Crystal  Symmetry  System  Functional  Result  measured
KSbI4  C2/m  -0.75% biaxial strain in the (100) plane  HSE06+D3  cell length a 14.14 Å; unit-cell edge length b 4.429 Å; lattice constant c 8.640 Å; volumetric mass density 4.213 g/cm3; ⟨dNN⟩ 3.094 Å; shortest I–X distance (X in the first shell) 2.994 Å  -
NaLi2MoO4  I-4  -  r2SCAN  net spin moment 0.12 μB/atom  -
B2 MnNi  Pm-3m  -0.5% biaxial strain in the (001) plane  LDA  net spin moment 2.08 μB/atom  -
Pt2V2S6TeSe  P1  spins ferromagnetic  r2SCAN+D3(BJ)  average DOS within approximately ±0.4 eV of the Fermi level 0.246 states/eV per atom; electron spin polarization in an energy window around EF 55.76 %; largest on-site spin moment 1.228 Bohr magnetons  -
CdGaAlSe2TeS  P1  -  PET-OMAD-S+D3(BJ) (machine-learned potential)  lowest optical phonon frequency at Γ (imaginary shown as negative) 36.01 cm⁻¹  -
MnFe2Si  Fm-3m  +2% biaxial strain in the (001) plane  PBEsol  net spin moment 0.75 μB/atom  unstrained MnFe2Si (L2_1, Fm-3m): saturation moment per atom = 0.583 μB
lead sulphide  R3m  -  PET-MAD-S 1.6 (machine-learned potential)  V/N 32.1 Å^3/atom  PbS (Fm-3m): volume = 25.86 Å³/atom (120 K, diffraction)
Pt5W  P4/mmm  at 8 GPa  r2SCAN  (V − V0)/V0 -2.664 %  -
Ti2FeCu  P4/mmm  -  AM05  average DOS within approximately ±0.2 eV of the Fermi level 0.952 states/eV per atom; average Fermi velocity 2.457 10⁵ m/s  -
Nb2Zr3C4  C2/m  on the lattice of Ti3Nb2C4  r2SCAN  average DOS within approximately ±0.2 eV of the Fermi level 0.285 states/eV per atom  -
Ni2Ru2CoRh  Cm  at 8 GPa  MACE-MPA-0 (machine-learned potential)  V/N 12.2 Å^3/atom  -
TiTaSe4  C2/m  -  r2SCAN+rVV10  volumetric mass density 6.787 g/cm3; ⟨dNN⟩ 2.567 Å; cell length a 13.81 Å; unit-cell edge length b 3.520 Å; lattice constant c 6.110 Å; conventional-cell β 116.2 degrees  -